formula, space group, system, method, remark, calculated band gap [eV], experiment
ordered Si0.2Ge0.8, No. 166, -, DFT-PBEsol, -, 0.17, "Si0.2Ge0.8 (diamond, random alloy, Fd-3m): band gap = 0.85 eV (300 K)"
Al2GeS, No. 122, at 6 GPa, B1WC, -, 1.71, -
La2RhAl4Ge2, No. 139, -, AM05, -, 0.00, -
Lu2O3, Cmcm, -, DFT-HSE06, -, 4.11, "Lu2O3 (cubic, Ia-3): band gap = 5.8 eV"
Pt3Ni4Cu, No. 139, at 10 GPa, HISS, -, 0.00, -
V2NbGa2, No. 127, -, v2-sregTM, -, 0.00, -
InAl3NAs3, No. 25, -, DFT-HSE06, -, 1.04, -
Ir5Ru7, P3m1, -, PBEsol+DMFT, -, 0.00, -
TaS2, Fmm2, started as Fmm2, HSEsol, -, 0.00, -
Ca3SnF2, No. 63, at 1 GPa, DFT-HSE06, -, 1.51, -
W3ReS7Te, No. 156, -, DFT (LDA), -, 0.00, -
K4NaLiB2P4, No. 8, -, DD-RSH-CAM, -, 3.17, -
ordered WS1.5Se0.5, No. 160, "-3.6% biaxial strain in the (0001) plane, other dimensions held", HSE06+D3(BJ), -, 1.36, -
Zn2Pb2GeO8, No. 12, on the lattice of Zn2Sn2GeO8, mBJ, -, 2.20, -
Pb4SSeTe2, No. 123, -, B1WC, -, 0.70, -
AgAlO2 (silver aluminate), No. 194, +6.75% shear strain between [0001] and [11-20], AM05, -, 1.52, "unstrained AgAlO2 (β, cristobalite type): band gap = 2.83 eV"
BeHgZn3Se5, No. 5, Imm2 order with 20% unlike pairs, DFT-HSE06, -, 1.86, -
Sr3RuFe2S9, No. 164, -, DFT-HSE06, doubtful, 0.00, -
Ni2CuAl3, No. 156, on the lattice of Ni2AgAl3, DFT-HSE06, -, 0.00, -
ScCuV2O7, No. 5, -, DD-r2SCANH, -, 2.27, -
SbSc3Se6, No. 11, -, rev-vdW-DF2, -, 0.96, -
NbPt, No. 129, -, MS-B86bl, -, 0.00, "NbPt (phase not stated): band gap = 0 eV (a metal, no gap)"
HfTi3Co2Au2, No. 8, at 15 GPa, DFT-HSE06, -, 0.00, -
NaFeAlH6, P312, +0.75% biaxial strain in the (0001) plane, DFT (LDA), -, 0.87, -
ordered TiSe2.5S0.5, No. 6, -, HSE06+D3(BJ), -, 0.58, -
Ti3MoCo2Si3, Amm2, -, DFT (LDA), -, 0.00, -
BeTl2PbTe4, Fmm2, -, DFT-HSE06, -, 0.00, -
β′-TaRu, -, +1% biaxial strain in the (100) plane, HSEsol, -, 0.00, -
Mg3Y4Ga, No. 123, +4.5% biaxial strain in the (001) plane, v2-sregTM, -, 0.00, -
ordered Ta0.5Nb0.5Pd3, No. 187, -2% biaxial strain in the (11-20) plane, DFT-r2SCAN, -, 0.00, -
Ba3V2O7, No. 139, spins alternating (100) planes, DFT-r2SCAN, -, 0.00, -
Ti6C, No. 162, on the lattice of Hf6C, DFT-HSE06, -, 0.00, -